Computed values

formula & symmetry & experiment & method & mean atomic volume [Å³ per atom] \\
\hline
alpha-anhydrous borax & #2 & volume = 10.13 Å³/atom (diffraction) & PBE0 & 11.5 \\